First-principles data

crystal	symmetry	system	theory	remark	result	lab value
MgPd2	Pnma	(100) surface, 10.9 Å film	r²SCAN+SOC	-	theoretical band gap 0.00 eV	-
MgIr₄	-	(110) surface slab, ~13 Å thick ({210} of the parent cubic lattice), outermost Ir replaced by Pt	r2SCAN	-	work function Φ 5.22 eV	-
NbSeSI2	P-1	-	OFR2	-	harmonic average of the effective mass of holes over crystal directions 1.541 m_e	-
MoSi2	-	(101) film, about 12 Å thick, with As for the outermost Si	PBEsol	-	nearest-neighbor distance averaged over all atoms 2.574 angstrom; out-of-plane distance between the outermost atoms 10.86 angstrom; d_NN between a substituted site and the rest of the film 2.598 angstrom	-
CsRbCd₂P₂	P3̄m1, No. 164	-	mBEEF	-	harmonic average of the effective mass of holes over crystal directions 0.149 m_e	-
CaNiSi3	I4mm	-	PBEsol	-	bulk modulus B_0 106 GPa	-
antifluorite magnesium germanide	Fm3̄m, No. 225	-	PBEsol	-	isotropic aggregate V_P 5.940 km/s; polycrystalline transverse sound velocity 3.696 km/s; elastic Debye temperature θ_D 436.7 K	Debye temperature 488 K (calorimetric, specific heat)
Ag₂MnGeS₄	I4̄, No. 82	neutral copper interstitial (Cuᵢ), pure-element reservoirs, 32-atom supercell	OFR2	doubtful: it includes the strain energy of another functional's geometry	formation energy E_f 1.24 eV	-
Zr₂IrZn	P2₁/m, No. 11	-	OFR2	doubtful: it includes the strain energy of another functional's geometry	heat of formation -0.66 eV atom⁻¹	-
Ti₈Al₃	C2/m, No. 12	zinc dopant on an aluminum site (ZnAl) (next to 12 Ti), 1 of 9 replaced	BEEF-vdW	-	DOS within ~0.4 eV of E_F 1.103 states/eV per atom	-
Ba₃Ga₂GeSi	C2/c, No. 15	-	r2SCAN	-	ρ 5.011 g/cc; nearest-neighbor distance averaged over all atoms 2.933 angstrom; unit-cell parameter a 6.653 angstrom; b lattice parameter 19.81 angstrom; unit-cell edge length c 6.653 angstrom; ∠(a, c) of the conventional cell 99.62 °	-
Cs₂Y₂S₃Te (112̄0)	P3m1, No. 156	6.2 Å slab	PBEsol	-	conduction band minimum below the vacuum level 2.28 eV	-
YbPb₃	-	(111) surface slab, thickness t ≈ 8 Å	HISS	-	DOS within ~0.2 eV of E_F 0.563 states/eV per atom	-
Cd₃S₂Se	R3, No. 146	antimony dopant on a selenium site (SbSe) (site 2 of 2), 1 of 4 replaced	PBEsol	doubtful: the moment doesn't fit the electron count, so bands are partly filled on this k-mesh	theoretical widest band gap in the vicinity of the Fermi level 0.236 eV; theoretical HOMO-LUMO energy gap ΔE_HL 0.000 eV	-
In2SiS2Se	P-1	sheet, 2 layers	HISS	-	theoretical smallest direct gap 2.288 eV; harmonic average of the effective mass of holes over crystal directions 0.807 m_e	-
RbK5P2	P3m1	(11-20) surface, 5.7 Å film	HSE06	-	nearest-neighbor distance averaged over all atoms 3.255 angstrom; film thickness t from the outermost nuclear positions 3.728 angstrom; min. internuclear distance 3.152 angstrom	-